First-principles data

FeCo3Ni3 in P6_3/m, no. 176, (0001)-plane biaxial strain: -3.6%
functional: rVV10
electronic DOS in a window of about ±0.4 eV centered on the Fermi energy: 0.844 states/eV per atom
spin polarization near EF: -37.13 %
largest atomic spin magnetic moment: 2.535 Bohr magnetons

half-Heusler ErNiSb
functional: PBEsol
a: 6.251 Å
density: 9.454 g/cc
avg. NN distance rNN: 2.707 Å
minimum first-shell distance around Er: 2.707 Å
longest center-to-vertex distance in the Er coordination polyhedron: 2.707 Å
experiment: a = 6.271 Å (diffraction)

WCr2PtC in P4/mmm, no. 123, +1% (001) biaxial strain, out-of-plane dimension fixed
functional: PBEsol+SOC
net spin moment: 0.0 μ_B/atom

FeCo in R-3m
functional: SevenNet-l3i5 (machine-learned potential)
heat of formation: -0.1 eV atom⁻¹